Simulation summary

W$_{2}$MoCo$_{3}$ (space group Pmm2, #25) by HSE → formation energy 0.63 eV/atom
Zr2Si (space group I4/mcm) by r²SCAN → volume 19.4 Å³/atom; vs expt.: volume 19.39 Å³/atom (diffraction)
A-La$_{2}$O$_{3}$, under uniaxial strain of +1% in the [11$\bar{2}$0] direction by PET-OMat-S (machine-learned potential) → energy relative to the unstrained cell 0.334 meV/atom, uniaxial stress, positive in tension 0.663 GPa
La$_{3}$RuSn (space group Pm$\bar{3}$m, #221) by SOGGA → bulk modulus 61 GPa
Yb2O2Te (space group P-3m1), at 3 GPa by r²SCAN → bulk modulus 128 GPa
In$_{3}$PAsSb (space group P3m1, #156) by B3LYP (remark: doubtful: the run may have ended in a false, metastable or unconverged electronic or spin state) → calculated band gap 0.00 eV
InGa2B2Bi5 (space group R3m), +3.6% biaxial strain in the (0001) plane by GGA-PBEsol (remark: doubtful) → energy relative to the unstrained cell 18.58 meV/atom
Sn$_{2}$CdO$_{2}$I$_{2}$ (space group C2/m, #12) by vdW-DF-cx → mean electron effective mass 0.34 m_e
BiNbO$_{4}$ (space group Cmc2$_{1}$, #36), under uniaxial strain of +1% in the [100] direction by LAK → calculated smallest direct gap 3.286 eV; vs expt.: BiNbO4 (P-1): optical gap 3.36 eV (at an unstated temperature, by diffuse reflectance, on a polycrystal)
MnCo3 (space group P63/mmc), -1% biaxial strain in the (0001) plane by r²SCAN-L → density of states within about 0.2 eV of the Fermi level 1.254 states/eV per atom, spin polarisation near the Fermi level 61.82 %, largest spin moment on one atom 1.675 μB; vs expt.: unstrained Co0.75Mn0.25 (alloy, Fm-3m): ordered moment 0.6 μB (for Co, average moment)
PdAuP$_{2}$ (space group P$\bar{3}$m1, #164), P = 2 GPa by LDA → volume 16.2 Å³/atom
Fe$_{2}$WCSn (space group P4/mmm, #123), under biaxial strain of -2% in the (001) plane by HISS → net magnetic moment 0.82 μB/atom
GaBN$_{2}$ (space group P$\bar{6}$m2, #187) by RPA@r²SCAN → formation energy 0.11 eV/atom
Nb$_{8}$Pt (space group Fmmm, #69) by GGA-PBEsol (remark: without LO-TO splitting) → highest zone-center phonon frequency 228 cm-1
In$_{8}$As$_{7}$Sb (space group I$\bar{4}$2m, #121) by GFN1-xTB (tight binding) → volume 28.7 Å³/atom
Mo$_{8}$Ru (space group I4/mmm, #139) by SevenNet-0 (machine-learned potential) → formation energy -0.04 eV/atom